HLE17 predicts that Ca2Pt7GaP3 (space group I-4m2) has a DOS within ~0.4 eV of EF of 0.357 states/eV per atom.
DFT (r2SCAN) predicts that SrRu2O6 (space group #193) has a lowest zone-center optical phonon frequency (negative if imaginary) of 56.80 cm⁻¹.
DFT (r2SCAN) predicts that delafossite AgAlO2(10-10) (space group #166) (6.7 Å film) has an average nearest-neighbor distance of 1.900 Å, a slab thickness between the outermost nuclei of 5.803 Å and a min. internuclear distance of 1.803 Å.
HSEsol gives Fr5Br4I(100) (space group #71) (10.5 Å film) a CBM depth below vacuum of 1.59 eV.
MS0 predicts that the B(C) defect (site 6 of 6) in Sn2Si5C6Ge (space group #160) (5.56% B) has a DOS within ~0.4 eV of EF of 0.065 states/eV per atom.
EAM (force field) predicts that Ta5W4Pt (space group P4/mmm) has a lowest zone-center optical phonon frequency (negative if imaginary) of 48.44 cm⁻¹.
r2SCAN+rVV10 predicts that the V(Ni)[0] defect in Mg2Ni3In (space group #194) (36-atom cell) has a DOS within ~0.4 eV of EF of 0.660 states/eV per atom.
DFT (r2SCAN) gives the H(i)[0] defect in La8As3PS4 (space group #166) (32-atom cell, from the pure elements) an E_form of 0.20 eV.
DFT (PBEsol) gives Rb2LiAs (space group #63) a bulk modulus K of 16 GPa.
DFT (r2SCAN) predicts that the V(Pb)[0] defect (site 1 of 4) in Pb7S2Se2Te3 (space group #12) (42-atom cell) has an average nearest-neighbor outward relaxation at the defect site of 0.041 Å and a largest displacement magnitude among host-lattice atoms of 0.162 Å.
HLE17 predicts that CsAcS2(11-20) (space group #166) (8.9 Å film) has a CBM depth below vacuum of 1.82 eV.
hybrid DFT (HSE06) predicts that the Ti(V) defect in Nb2VAu2 (space group #139) (1 in 5) has a DOS within ~0.4 eV of EF of 0.546 states/eV per atom.
HSE06+D3(BJ) predicts that a 2D form of PtTa2S6 (space group #12) (1 layer) (remark: doubtful: it includes the strain energy of another functional's geometry) has an E_f of -0.93 eV/atom.
DFT (r2SCAN) gives KSrBr3(100) (space group #63) (8.8 Å film) an ionization energy of 6.46 eV.
DFT (r2SCAN) gives the (101) surface of Sc3RhCo2 (space group P4/mmm) (8.9 Å film) (remark: doubtful) a surface energy of 2.06 J m⁻².
DFT (PBEsol) gives the Pb(In) defect in hexagonal InGaO3 (16.7% Pb) (remark: doubtful) a total spin magnetic moment of the cell of 0.125 μB and a largest local spin magnetic moment μ_spin of 0.028 μB.
hybrid DFT (HSE06) predicts that layered perovskite NaLaTiO4(100) (5.6 Å film) has an ionization energy of 5.27 eV.
hybrid DFT (HSE06) gives HgZn2S2Se(11-20) (space group #160) (5.9 Å film) a calculated band-gap energy of 2.67 eV.
HSE12s gives HfTa3WC5(110) (space group #107) (4.5 Å film) (remark: doubtful: it includes the strain energy of another functional's geometry) a surface energy of 1.81 J m⁻².
hybrid DFT (HSE06) gives the N(O) defect in a sheet of MoTlOCl4 (1 in 4) a lattice constant a of 4.214 Å, a lattice parameter b of 7.388 Å, an out-of-plane distance between the outermost atoms of 3.274 Å, a mean nearest-neighbor distance dNN of the dopant site of 1.632 Å and a per-atom area change ΔA/A0 of -0.800 %.
SOGGA11 predicts that Zn2SnSe3S (space group #8) has an E_f of -0.42 eV/atom.
DFT (r2SCAN) predicts that MgAl2O4 (space group R3m) has a low-frequency dielectric constant of 8.3. In experiments on MgAl2O4 (Fd-3m), the static permittivity is 7.9 (polycrystal, 96.6% dense, 295 K, Hakki-Coleman microwave resonator).
DFT (r2SCAN) predicts that the (010) surface of SrTa2O6 (space group C2/m) (7.7 Å film) has a surface energy of 0.97 J m⁻².
HISS predicts that CaScAuTe3 (space group #11) has a calculated band-gap energy of 0.55 eV.